NaLaFeO4 (space group P4/nmm)
functional: r2SCAN+U
remark: the magnetic order is undecided
largest site-resolved magnetic moment: 3.23 μ_B
μ_0M_s: 0.52 T
absolute value of the spin polarization at E_F: 100 %
energy change from FM to the most stable non-FM ordering: 2.1 meV per magnetic atom

TlPoF5 (space group P1, triclinic)
functional: r2SCAN
total magnetic moment per atom: 0.0 μB per atom

Y2CoMnO6 (space group P21/c)
functional: r2SCAN+U+rVV10
theoretical density: 5.91 g/cm3
energy relative to the most stable decomposition products: -39 meV per atom

CsSrCl3 (cesium strontium chloride) (space group R-3, rhombohedral)
functional: r2SCAN+rVV10
theoretical density: 2.86 g/cm3
energy relative to the most stable decomposition products: 65 meV per atom
energy of cohesion: 3.98 eV/atom

NaNiRuB2 (space group F222, orthorhombic)
functional: PBE
theoretical density: 5.07 g/cm3
energy relative to the most stable decomposition products: 248 meV per atom
energy of cohesion: 5.02 eV/atom
DOS(E_F): 0.32 per eV per atom

NaCaBi (space group P-62m, hexagonal)
functional: r2SCAN+rVV10
elastic shear modulus: 23 GPa
E-modulus: 56 GPa

YWO4Br (space group P-1, triclinic)
functional: r2SCAN+rVV10
total magnetic moment per atom: 0.0 μB per atom

RaFeO3 (space group C2/m)
functional: r2SCAN+U
largest site-resolved magnetic moment: 1.82 μ_B
μ_0M_s: 0.00 T
energy change from FM to the most stable non-FM ordering: -29 meV per magnetic atom

Ca3EuYbO5 (space group P4/nmm, tetragonal)
functional: r2SCAN
remark: the magnetic order is undecided
total magnetic moment per atom: 0.7 μB per atom

chalcopyrite TlAgSe2 (space group I-42d)
functional: PBE0
calculated bandgap: 0.6 eV
expt.: TlAgSe2 (phase not stated): band gap 0.72 eV

Nowotny–Juza LiMgAs
functional: PBEsol
total magnetic moment per atom: 0.0 μB per atom

(POBr3)(Br2) (space group P21/m, monoclinic)
functional: r2SCAN+D4
total magnetic moment per atom: 0.0 μB per atom

ScTi (space group P-6m2)
functional: PBE
total magnetic moment per atom: 0.0 μB per atom

ZnMoN2 (space group P63mc, hexagonal)
functional: r2SCAN
theoretical density: 7.52 g/cm3
energy relative to the most stable decomposition products: 15 meV per atom
energy of cohesion: 4.59 eV/atom

SrZrN2 (space group R-3m, rhombohedral)
functional: HSE06
E_form: -1.4 eV/atom

spinel cobalt orthogermanate
functional: a test of r2SCAN's magnetic order (no splitting calculated)
mean AM spin splitting at the HSE06 level: 0.000 eV

α-Sr2CrO4 (space group I4/mmm)
functional: r2SCAN+rVV10
elastic shear modulus: 86 GPa
E-modulus: 217 GPa

cotunnite (PbCl2) (space group Pnma)
functional: HSE06
calculated direct gap E_g^dir: 4.97 eV
expt.: band gap 4.86 eV (probably a direct gap, at an unstated temperature, from optical spectra, on microcrystals embedded in NaCl)

SrMg2Sb2 (space group P-3m1, trigonal)
functional: HSE06
calculated direct gap E_g^dir: 2.21 eV

Ba2SrI6 (space group P-62m, hexagonal)
functional: HSE06
calculated direct gap E_g^dir: 3.70 eV

LiMg3Mn2H12 (space group P-4m2, tetragonal)
functional: r2SCAN
theoretical density: 2.43 g/cm3
energy of cohesion: 2.47 eV/atom
DOS(E_F): 0.142 per eV per atom

Zn2P2S6 (zinc phosphorus trisulfide) (space group C2/m, monoclinic)
functional: r2SCAN+D4
theoretical density: 3.22 g/cm3
energy relative to the most stable decomposition products: 0 meV per atom
expt.: density 3.207 g/cm³ (monoclinic, calculated from X-ray cell)

AgTe3I (space group Pma2, orthorhombic)
functional: r2SCAN+rVV10
mean atomic volume: 35 Å3/atom
expt.: AgTe3I (Pmna): volume 33.55 Å³/atom (diffraction)

magnesium scandium selenide spinel
functional: r2SCAN+rVV10
E_form: -1.8 eV/atom